Computed values

Compound  Space group  Case  Theory  Calculated bandgap [eV]  measured
Pb2LaNaO6  I-42m, No. 121  -  WC  0.00  -
β-InSe  P63/mmc, No. 194  under biaxial strain of +0.8% in the (0001) plane  r²SCAN+D4  0.73  InSe (P63/mmc): band gap 1.34 eV (as the energy of the lowest free exciton, at 17 K, by optical absorption, on a single crystal)
Ru2MoTi  P4/mmm, No. 123  under uniaxial strain of +1% in the [001] direction  PBE  0.00  -
Ti2LuNaO6  Amm2, No. 38  -  r2SCAN  2.85  -